Computed values

crystal  symmetry  system  functional  remark  result  expt.
α-Dy  -  -  r2SCAN+D3  -  bulk modulus K 43 GPa  bulk modulus 38.4 GPa (298 K, isothermal)
Ag7P3PbS12  No. 14  -  HSE06  it relaxed far from the starting structure  formation enthalpy -0.31 eV per atom  -
C15 Co2Hf  No. 227  -  r2SCAN+D4  -  spin moment per Hf atom 0.27 μB; spin moment per Co atom 1.33 μB  -
L10 FePt  -  -  PBE  -  sound velocity, longitudinal 4.70 km/s; v_T 2.51 km/s; Debye temperature T_D 343 K  FePt (L1_0, P4/mmm): Debye temperature 340 K (correlated Debye model)
AlCNb2 MAX phase  -  -  AM05  without LO-TO splitting  highest phonon wavenumber at q = 0 (without LO–TO splitting) 659 cm-1  -
O2U  No. 225  -  optB88-vdW  -  mean atomic volume 13.3 A^3/atom  volume 13.63 Å³/atom (diffraction)
AlBr3  No. 14  -  HSE06  it relaxed far from the starting structure  computed direct band gap 5.62 eV  -
CsCl-type IrLu  -  -  BEEF-vdW  -  lattice parameter a 3.373 angstrom  a = 3.33 Å (CsCl type)
NiS5Ta2  No. 63  -  HSE06  -  mean atomic volume 22.2 A^3/atom  -
Ba2O8V2Zn  No. 14  -  r2SCAN  -  formation enthalpy -2.79 eV per atom  -
Heusler Co2FeGa  -  -  r2SCAN+D3  -  lattice parameter a 5.646 angstrom  a = 5.751 Å (powder X-ray diffraction)
GaNb4S8  F-43m  -  SCAN  -  mean atomic volume 19.4 A^3/atom  volume 19.15 Å³/atom (50 K, diffraction)
Ba3Ho2P4S16  No. 60  geometry optimized with r2SCAN  r2SCANh  4f levels left out  computed direct band gap 3.39 eV  -
Tl-2212 (Ba2CaCu2O8Tl2)  -  -  HSE06  -  Debye temperature T_D 344 K  Debye temperature 260 K (calorimetric)
A15 IrV3  -  -  optB86b-vdW  -  mean atomic volume 13.4 A^3/atom  volume 13.70 Å³/atom (diffraction)
klockmannite CuSe  -  -  revPBE  -  mean atomic volume 21.1 A^3/atom  volume 19.31 Å³/atom (diffraction)